With PBE, we obtain for the vanadium tantalum oxide VTaO4 [I4_1md, No. 109] a magnetic moment of 0.3 μB per atom.
With r2SCAN, we obtain for a (001)-oriented surface of alpha-CsReO4 [I4_1/amd, No. 141] (film 14.7 angstroms in thickness) an ionization energy of 7.7 eV.
Calculations on a (100)-oriented surface of loellingite FeAs2 (film 10.5 angstroms in thickness) with rev-vdW-DF2 (remark: doubtful) yield a work function of 4.9 eV.
With GFN1-xTB (tight binding), we obtain for a neutral selenium-on-sulfur antisite (site 3 of 3) in ordered NbWS1.5Se2.5 [P3m1, No. 156] (36-atom simulation cell) a density of states within about 0.4 eV of the Fermi level of 0.545 states/eV per atom.
With PBEsol, we obtain for a (010)-oriented surface of ordered NiGe0.5Si0.5 [P2_1/m, No. 11] (film 8.4 angstroms in thickness) a surface energy of 1.9 J/m².
When PbSe (Fm-3m) is measured, the longitudinal speed of sound is 3220 m/s (NaCl type), the transverse speed of sound is 1750 m/s (300 K, ultrasonic pulse-echo) and the Debye temperature is 138 K (200 K, calorimetric). Calculations on rock-salt PbSe [Fm-3m, No. 225] with SCAN yield a longitudinal speed of sound in a polycrystal of 3.395 km/s, a transverse speed of sound in a polycrystal of 1.916 km/s and an elastic Debye temperature of 206.2 K.
With PBE, we obtain for ordered Bi2Sb2Te1.5Se1.5 [Cm, No. 8] a mean distance from Bi to its 3 nearest neighbours of 3.015 Å and a mean distance from Sb to its 3 nearest neighbours of 2.959 Å.
With vdW-DF2, we obtain for a (10-10)-oriented surface of lutetium sulfide LuS [P6_3/mmc, No. 194] (film 15.7 angstroms in thickness) a density of states at the Fermi level of 0.716 states/eV per atom.
With EAM (force field), we obtain for the (010) surface of WMo2 [Fmmm] (9.0 Å film) a surface energy of 2.3 J/m².
Calculations on a (10-10)-oriented surface of 2H-AlP (film 6.7 angstroms in thickness) with HSE06@PBE yield an electron affinity of 3.6 eV.
With PBEsol, we obtain for carbon-site phosphorus (next to 4 Ta) in TaSiC2 [P3m1, No. 156] (1 of 16 replaced) a substitution energy of 0.3 eV.
With LDA, we obtain for indium-site magnesium in calcium indium silicide CaIn2Si2 [P4mm, No. 99] (25% Mg doping) (remark: doubtful) a density of states within about 0.4 eV of the Fermi level of 0.273 states/eV per atom.
Calculations on neutral copper at an interstitial site in yttrium scandium indium nitride YSc5In2N8 [R3m, No. 160] (48-atom simulation cell) with r2SCAN yield a largest shift of a host atom of 0.399 Å.
With PBE, we obtain for the (11-20) surface of Li3As [P6/mmm] (4.5 Å film) an electron affinity of 2.3 eV.
With vdW-DF, we obtain for tetragonal zircon BiVO4 a calculated band gap of 2.7 eV.
With PBE, we obtain for a (11-20)-oriented surface of Sc-Nb compound ScNb [P-6m2, No. 187] (film 6.1 angstroms in thickness) a mean distance to the nearest neighbour of 2.797 Å, a distance between the film's outermost nuclei of 4.953 Å and a shortest distance between two atoms of 2.649 Å.
Calculations on P substituting for O (site 1 of 2) in SnSiO4 [C2221] (1 in 16) with PBEsol yield a net spin moment of the cell of 1 μB and a largest spin moment on one atom of 0.371 μB.
With LDA, we obtain for titanium-site magnesium in FeB-type TiSi (6.25% Mg doping) a lattice constant a of 6.465 Å, a lattice constant b of 3.593 Å, a lattice constant c of 4.947 Å, a mean distance from the doped site to its 7 nearest neighbours of 2.649 Å and a change in volume per atom of 1.094 %.
With WC, we obtain for ordered In0.8Ga0.2As [Imm2, No. 44] (remark: doubtful: it includes the strain energy of another functional's geometry) a formation energy of -0.2 eV per atom.
With PET-OMat-S (machine-learned potential), we obtain for a neutral indium-on-antimony antisite in ordered InP0.5As0.25Sb0.25 [Amm2, No. 38] (32-atom supercell, elemental reference states) a formation energy of 1.3 eV.
Calculations on a two-dimensional crystal of hafnium tin sulfide HfSn2S6 with HSEsol yield a calculated band gap of 1.8 eV.
Calculations on a (110)-oriented surface of Nb2Cr2CN [P4mm, No. 99] (film 4.3 angstroms in thickness) with r2SCAN yield a surface energy of 2.1 J/m².
With PBE, we obtain for a (11-20)-oriented surface of Ag-Al compound Ag3Al4 [R3m, No. 160] (film 7.3 angstroms in thickness) a work function of 4.0 eV.
With PBE, we obtain for the (010) surface of RuNiGe2 [Pmn21] (5.7 Å film) a surface energy of 2.2 J/m².
When bulk InN (P63mc) is measured, the band gap is 0.7 eV (photoluminescence). Calculations on a (10-10)-oriented surface of w-InN (film 15.3 angstroms in thickness) with r2SCAN yield a calculated band gap of 0.3 eV.
With PBE, we obtain for a (100)-oriented surface of Mo-Ga compound Mo2Ga5 [P4/mbm, No. 127] (film 13.7 angstroms in thickness) a surface energy of 1.4 J/m².
With PBE+U, we obtain for a two-dimensional crystal of tin copper oxide SnCuO2 [P4mm, No. 99] (2 layers thick) (remark: doubtful) a density of states within about 0.2 eV of the Fermi level of 0.289 states/eV per atom.
Calculations on ordered Mo0.75W0.25Si2 [Immm, No. 71] with PET-OMAD-S (machine-learned potential) yield a shear modulus (Hill average) of 161.4 GPa, a Young's modulus (Hill average) of 383.6 GPa, a Poisson's ratio (Hill average) of 0.188, a longitudinal speed of sound in a polycrystal of 7.616 km/s, a transverse speed of sound in a polycrystal of 4.720 km/s and an elastic Debye temperature of 654.0 K.
Calculations on a (100)-oriented surface of lanthanum copper antimonide LaCuSb2 [P4/nmm, No. 129] (film 4.4 angstroms in thickness) with PBE+D3 yield a surface energy of 1.0 J/m².
With HSE06@PBE, we obtain for CuAu-ordered InAlAs2 [P-4m2] a calculated widest gap near the Fermi level of 1.378 eV and a calculated gap between filled and empty levels of 1.378 eV.
With PBEsol, we obtain for a (001) thin film of Mo (with a thickness of about 8 Å) a lattice constant a of 3.130 Å, a mean distance to the nearest neighbour of 2.635 Å and a height between the outermost atoms of 5.964 Å.
With PET-MAD-S 1.6+D3(BJ) (machine-learned potential), we obtain for InGa5As6 [P3m1] a formation energy of -0.4 eV per atom.